[PBEsol] B5AsSb4 [R3m]: cell volume per atom = 17.1 Å3/atom
[rigid-ion Morse (force field)] cubic Ni2O4Ti [Fd-3m, #227], at 10 GPa: cell volume per atom = 10.0 Å3/atom
[PET-OMat-S (machine-learned potential)] monoclinic Al5InP6 [Cm, #8]: cell volume per atom = 21.7 Å3/atom
[EAM (force field)] rhombohedral Co9Ta2W [R3m, #160], +1.5% uniaxial strain along [0001]: cell volume per atom = 12.3 Å3/atom
[r2SCAN] Cs2O [Pnma]: cell volume per atom = 31.0 Å3/atom; vs observed: Cs2O (R-3m): volume = 33.10 Å³/atom (diffraction)
[PBE] ScCuOS [Pmm2]: cell volume per atom = 15.0 Å3/atom
[GFN1-xTB (tight binding)] rhombohedral AlGa5N6 [R3, #146], +0.8% uniaxial strain along [0001]: cell volume per atom = 12.9 Å3/atom
[PET-OMAD-S (machine-learned potential)] cubic BiGa4Sb3 [P-43m, #215], +1.6% biaxial strain in the (001) plane: cell volume per atom = 29.7 Å3/atom
[PET-OMat-S (machine-learned potential)] L11 CoPt: cell volume per atom = 13.6 Å3/atom; vs observed: CoPt (P4/mmm): volume = 13.34 Å³/atom (diffraction)
[PBEsol] orthorhombic ordered In0.25Al0.75As [Amm2, #38], -1% biaxial strain in the (010) plane: cell volume per atom = 23.8 Å3/atom
[PBEsol] monoclinic ordered In0.5Al0.5N [Cm, #8], -2.25% uniaxial strain along [010]: cell volume per atom = 12.7 Å3/atom
[PBEsol] monoclinic Cr2Te4V [C2/m, #12]: cell volume per atom = 22.3 Å3/atom